Calculated properties

ordered Sb2Te1.5Se1.5(010) (space group Cm), 6.2 Å thick layer by DFT (PBE) => calculated minimum direct band gap 0.349 eV
VSc5ZrTe2 (space group Amm2) by PET-MAD-S 1.6 (machine-learned potential) => bulk modulus K 64 GPa
NiFeB2 (space group Pmn21) by DFT (PBEsol) => unit-cell parameter a 3.069 Å, b-axis lattice constant 5.094 Å, unit cell dimension c 3.926 Å, volumetric mass density 7.366 g/cc, mean distance to the closest neighbouring atom 1.956 Å, separation of the closest pair of atoms 1.851 Å
ZnLaCsTe3 (space group Cmcm), neutral Te(Zn) defect, 36-atom supercell, elemental reference states by DFT (PBE) => formation enthalpy 1.95 eV
AlCu2Mo(110) (space group P4/mmm), 7.9 Å thick layer by DFT (LDA) => E_vac − E_F 4.74 eV
NbTiBa2S6 (space group P-3m1) by MACE-MPA-0 (machine-learned potential) => lowest ω_opt(Γ) (< 0 if imaginary) -44.24 1/cm
Nb3HfO8 (space group R-3m), neutral v(Nb) defect (site 2 of 2), 36-atom simulation cell by DFT (PBEsol) (remark: doubtful: the average over energy may be far from the value at the Fermi level itself, and can even change the other way) => N(E) within ~0.4 eV of E_F 0.419 states/eV per atom
Zn2GeP2Cl2 (space group C2), free-standing 2D crystal, 1-layer slab by HSE06@PBE (remark: doubtful) => E_vac − E_VBM 5.36 eV
Sb2Se3 (antimony triselenide) (space group Pnma), free-standing 2D crystal, 2L by PBE+D3(BJ) => E_vac − E_VBM 4.95 eV; vs observed: Sb2Se3 (orthorhombic, Pbnm setting, Pnma): ionisation energy = 5.13 eV ((100) face, XPS valence band edge and secondary electron cut-off)
SnCu2Ag (space group Cmcm), neutral v(Sn) defect, 32-atom supercell, elemental reference states by DFT (r2SCAN) (remark: doubtful: it includes the strain energy of another functional's geometry) => formation enthalpy 0.88 eV
Pt3Cd (space group Pm-3m), neutral Pt vacancy, 32-atom cell, Pt-rich by DFT (r2SCAN) => formation enthalpy 1.11 eV
NiCoB2 (space group Pmn21) by MACE-MPA-0 (machine-learned potential) (remark: without LO-TO splitting) => ω_max(Γ) 678 1/cm
CuLa2Si3 (space group P-6m2), Ba(La) defect, sublattice concentration 1/8 by PET-MAD-S 1.6 (machine-learned potential) => ΔE_sub 1.16 eV
AlGaPSb(11-20) (space group R3m), 4.1 Å thick layer by DFT (LDA) => electron affinity (EA) 3.89 eV
V3MnLi2O8 (space group R3), neutral Va(O) defect (next to 1 Mn and 3 V), 28-atom simulation cell by DFT (PBE) => net spin magnetization integrated over the cell 16 μ_B, highest spin magnetic moment among all atomic sites 4.226 μ_B
Sn2GeSi (space group P3m1), neutral O interstitial, 32-atom cell by WC => N(E) within ~0.4 eV of E_F 0.118 states/eV per atom
LiNaGeTeO6 (space group R3) by MACE-MPA-0 (machine-learned potential) => shear modulus (VRH average) 30.12 GPa, aggregate Young's modulus Y (VRH) 75.48 GPa, C11 204.2 GPa, C12 80.22 GPa, C13 4.98 GPa, C33 38.94 GPa
ZrHfN2Cl2 (space group C2/m), free-standing 2D crystal, 1-layer slab by PBE+D3(BJ) => mean distance to the closest neighbouring atom 2.324 Å, z_max − z_min of the atomic positions 6.242 Å, unit-cell parameter a 3.584 Å, b-axis lattice constant 6.208 Å
WHfC(11-20) (space group P3m1), 7.7 Å thick layer by DFT (PBEsol) => N(E) within ~0.2 eV of E_F 0.698 states/eV per atom
AlInHgO4 (space group Cm) by DFT (PBE) => volume per atom 12.9 Å^3/atom
ordered W0.5Mo0.5Se2 (space group P-6m2), neutral v(W) defect, 24-atom simulation cell by DFT (LDA) (remark: doubtful) => net spin magnetization integrated over the cell 0.013 μ_B
AlGaIn2SeS5 (space group P1) by DFT (r2SCAN) => direction-averaged hole mass m_h (harmonic mean) 0.686 m₀, E_mix (ref. In2GaAlSe6 and In2GaAlS6, both R3) 6.881 meV atom⁻¹
AlGa3In2N6 (space group P3m1) by DFT (PBEsol) => unit-cell parameter a 3.278 Å, unit cell dimension c 16.16 Å
1T-TiSe2 (space group P-3m1), sheet, 5 layers by rev-vdW-DF2 => N(E) within ~0.2 eV of E_F 0.322 states/eV per atom
SnTiSrBaO6 (space group Pmmm) by DFT (PBEsol) => calculated energy gap 2.63 eV
ZrHf2S2Se4 (space group Cm) by r²SCAN+D3(BJ) => direction-averaged hole mass m_h (harmonic mean) 0.366 m₀
Au3Pd, thin (111)-oriented layer, thickness ≈ 9 Å, Cd substituted for the outermost Au by DFT (PBEsol) => mean distance to the closest neighbouring atom 2.805 Å, z_max − z_min of the atomic positions 7.282 Å, d_NN between a substituted site and the rest of the film 2.861 Å
ceria (cerium dioxide) by DFT (PBEsol) => formation enthalpy -3.56 eV per atom; vs observed: formation enthalpy = -1091 kJ/mol
δ-tungsten mononitride(11-20), 7.1 Å thick layer by DFT (PBE) (remark: doubtful: it includes the strain energy of another functional's geometry) => surface energy 1.72 J/m2
VZr2C3 (space group Immm) by DFT (PBEsol) => volume per atom 11.4 Å^3/atom
HfTiCN (space group R3m), neutral O(i) defect, 28-atom simulation cell by DFT (r2SCAN) => N(E) within ~0.4 eV of E_F 0.232 states/eV per atom
Na3BiO4 (space group P2/c), Hg substituting for Na (site 3 of 3), 1 in 12 by optB88-vdW (remark: doubtful: it includes the strain energy of another functional's geometry) => ΔE_sub 2.75 eV